First-principles data

W (space group Pm-3n), (210) surface | r²SCAN | work function φ: 4.45 eV [lab value: W (Im-3m): work function = 4.38 eV ((210) face)]
Mg3TiNi2 (space group Fd-3m), (111) surface, no spin | r²SCAN | work function φ: 3.38 eV
orthorhombic Zr₃SiO(130) slab (space group Cmcm, no. 63) | r2SCAN+rVV10 | work function φ: 3.71 eV
Hf3Al (space group P63/mmc), (0001) surface | r²SCAN | work function φ: 4.18 eV
Ca2Ir2Ga (space group Immm), (001) surface | r²SCAN | work function φ: 2.07 eV
antiperovskite La3InO (space group Pm-3m), (111) surface | r²SCAN | work function φ: 3.15 eV
tetragonal SrIr₄Ge₆(100) slab (space group I4̄2m, no. 121) | r²SCAN | work function φ: 3.80 eV
orthorhombic Ti₃Ta₂B₆(101) slab (space group Cmmm, no. 65) | r²SCAN | work function φ: 4.26 eV